Ca12Te4O25 (P1) by r2SCAN -> cell volume per atom 13.9 Å³ per atom
Zn2MnFe3O8 (C2/m) by r²SCAN+U -> cell volume per atom 10.8 Å³ per atom
ZnBe3Se3S (Pmn21) by r2SCAN -> cell volume per atom 17.7 Å³ per atom
Li6ScZr2N5 (Cm) by r²SCANh -> cell volume per atom 10.9 Å³ per atom
WMoC (Pca21) by r2SCAN -> cell volume per atom 12.4 Å³ per atom
majindeite (Mg2Mo3O8) by r²SCAN+U -> cell volume per atom 11.0 Å³ per atom [lab value: volume 10.93 Å³/atom (293 K, diffraction)]
Pd8Zr33N30 (R32) by r2SCAN -> cell volume per atom 12.8 Å³ per atom
Zr2Mo2C3As (P63/mmc) by PBEsol -> cell volume per atom 12.7 Å³ per atom
Li6Mg6In6Te17Se (P1) by HSEsol -> cell volume per atom 32.2 Å³ per atom
Cs2RbYH5F (I4mm) by r2SCAN -> cell volume per atom 23.4 Å³ per atom
CsTa13GaBi4 (Pmmm) by r2SCAN -> cell volume per atom 23.6 Å³ per atom
RbFe(SeO3)2 (R-3) by r²SCAN+U+rVV10 -> cell volume per atom 15.4 Å³ per atom